DFT results

N12 predicts that tetragonal Sc2Pt8P in P4/mmm (at a pressure of 1.5 GPa) has a mean density of states in a window of roughly ±0.4 eV centred on E_F of 0.387 states/eV per atom.

hybrid DFT (HSE06) predicts that CoIn2 in Fddd has a mean atomic volume of 17.9 Å^3/atom. As measured, it has a volume of 18.46 Å³/atom (diffraction).

SevenNet-0 (machine-learned potential) gives FeAlGe in P42/mmc a formation energy of -0.27 eV atom⁻¹.

DFT (r2SCAN) predicts that tetragonal AgCdSbS4 in I-4 (using the AgCdPS4 cell parameters) has a m_h* (harmonic average over directions) of 0.954 m_0, a G_VRH of 8.37 GPa, a Young's modulus E in the Hill approximation of 23.32 GPa, an elastic constant C11 of 49.28 GPa and an elastic constant C12 of 25.18 GPa.